DFT results

Formula, Space group, Case, Theory, Calculated energy gap [eV], experiment
LiInO2, R-3m, -, HSE06 hybrid DFT, 3.95, "LiInO2 (I41/amd): optical gap = 4.0 eV (from a Tauc plot, at an unstated temperature, by diffuse reflectance, on a powder)"
MgPb2S3, #156, -, CAM-B3LYP, 4.01, -
MnRuAl, #129, -, HSE06 hybrid DFT, 0.00, -
RhAl3, Pm-3n, -, HSE12s, 0.00, -
AgAl3As2Te2, #115, "(100)-plane biaxial strain: +1.6%, cell clamped out of plane", HSE06 hybrid DFT, 1.47, -
ordered Cd0.6Hg0.4S, #160, "ε = -3% along [0001], all other strain components zero", PBEsol+D3, 0.46, -
LiHgBr3, #12, -0.5% (001) biaxial strain, HSE06+D3(BJ), 3.02, -
rock-salt ZnTe, #225, -, HSE06 hybrid DFT, 0.00, "ZnTe (phase not stated): band gap = 2.26 eV (300 K, direct; zincblende and wurtzite not distinguished)"